{"formula": "Ti2AuCu", "sg": "P4mm", "case": "Zr replacing Ti (next to 2 Au, 4 Cu and 8 Ti), 25% Zr", "xc": "GGA-PBEsol", "density of states within about 0.4 eV of the Fermi level [states/eV per atom]": 0.596}
{"formula": "MgInAlO4", "sg": "R3m", "case": "neutral Al interstitial, 28-atom cell", "xc": "GGA-PBE", "theoretical widest gap near the Fermi level [eV]": 2.079, "theoretical gap between filled and empty levels [eV]": 0.000}
{"formula": "Hf6FeGa2", "sg": "P-62m", "xc": "AM05", "density of states within about 0.4 eV of the Fermi level [states/eV per atom]": 0.978}
{"formula": "rock-salt YBi", "sg": "Fm-3m", "case": "neutral Bi vacancy, 32-atom cell", "xc": "GGA-PBE", "density of states within about 0.4 eV of the Fermi level [states/eV per atom]": 0.273}
{"formula": "AgIn", "sg": "Pm", "xc": "GGA-PBEsol", "theoretical band gap [eV]": 0.00}
{"formula": "WMoSi4", "sg": "Imma", "case": "(110) surface, 3.9 Å film", "xc": "GGA-PBEsol", "remark": "doubtful", "density of states within about 0.2 eV of the Fermi level [states/eV per atom]": 0.374}
{"formula": "InGaSeTe", "sg": "R3m", "case": "two-dimensional (2D) nanosheet, 4 layers", "xc": "HSE06@PBE", "remark": "doubtful", "electron affinity [eV]": 4.98}
{"formula": "Sr2Pt5Cd5", "sg": "Amm2", "xc": "PET-OMAD-S (machine-learned potential)", "formation energy [eV per atom]": -0.47}
{"formula": "sodium lutetium sulfide (NaLuS2)", "sg": "R-3m", "case": "(11-20) slab, 3.8 Å film", "xc": "PBE+D3", "theoretical smallest direct gap [eV]": 3.204}
{"formula": "Ta6SnPb", "sg": "Pm-3", "case": "neutral Pb vacancy, 32-atom cell", "xc": "GGA-PBEsol", "remark": "doubtful: the average over energy may be far from the value at the Fermi level itself, and can even change the other way", "density of states within about 0.4 eV of the Fermi level [states/eV per atom]": 1.016}
{"formula": "Y2O2Se", "sg": "P-3m1", "xc": "GGA-PBE", "lattice constant a [Å]": 3.845, "lattice constant c [Å]": 6.835, "density [g/cm³]": 5.480, "mean distance to the nearest neighbour [Å]": 2.426, "shortest distance between two atoms [Å]": 2.287}
{"formula": "In2GaAl2P5", "sg": "R3m", "case": "(11-20) slab, 8.0 Å film", "xc": "GGA-PBEsol", "ionization potential [eV]": 5.48}
{"formula": "NaCl-type indium arsenide", "xc": "PET-OMat-S (machine-learned potential)", "volume [Å³ per atom]": 23.8, "lab value": "InAs (F-43m): volume = 27.79 Å³/atom (diffraction)"}
{"formula": "CoNi4Si5", "sg": "Cmmm", "xc": "SCAN", "density of states within about 0.4 eV of the Fermi level [states/eV per atom]": 0.320}
{"formula": "SnGe2SeTe2", "sg": "P3m1", "case": "As replacing Se, 1 in 4", "xc": "PW91", "remark": "doubtful: it includes the strain energy of another functional's geometry", "substitution energy [eV]": 0.96}
{"formula": "WGeSi", "sg": "I4mm", "case": "Ga replacing Si, 1 in 9", "xc": "PET-OMat-S (machine-learned potential)", "substitution energy [eV]": 0.42}
{"formula": "NbWS3Se", "sg": "P3m1", "xc": "GFN1-xTB (tight binding)", "density of states within about 0.4 eV of the Fermi level [states/eV per atom]": 0.528}
{"formula": "K2TaNbO6", "sg": "Fm-3m", "case": "Cd replacing K, 1 in 6", "xc": "GGA-PBE", "remark": "doubtful", "net spin moment of the cell [μB]": 0.250, "largest spin moment on one atom [μB]": 0.083}
{"formula": "Hf3ZrO8", "sg": "P-42m", "case": "Sc substituting for Hf (site 2 of 2), 1 in 6", "xc": "PBEsol+U", "remark": "doubtful", "net spin moment of the cell [μB]": 0.036, "largest spin moment on one atom [μB]": 0.003}
{"formula": "BaCa2S3", "sg": "P-3m1", "case": "(11-20) slab, 6.2 Å film", "xc": "PBE+D4", "ionization potential [eV]": 3.85}
{"formula": "B2Te5", "sg": "I4/m", "xc": "GGA-PBE", "theoretical widest gap near the Fermi level [eV]": 0.828, "theoretical gap between filled and empty levels [eV]": 0.828}
{"formula": "BaBiO2Br", "sg": "I4mm", "xc": "GGA-PBEsol", "formation energy [eV per atom]": -1.92}
{"formula": "gallium antimonide (GaSb)", "case": "(110) slab, 8.8 Å film", "xc": "GGA-PBE", "ionization potential [eV]": 4.53, "lab value": "ionisation energy = 4.79 eV (single crystal, (110) face, 1x1 surface)"}
{"formula": "SnGeBi4Te8", "sg": "C2/m", "xc": "rev-vdW-DF2", "mean spacing of the layers [Å]": 13.84}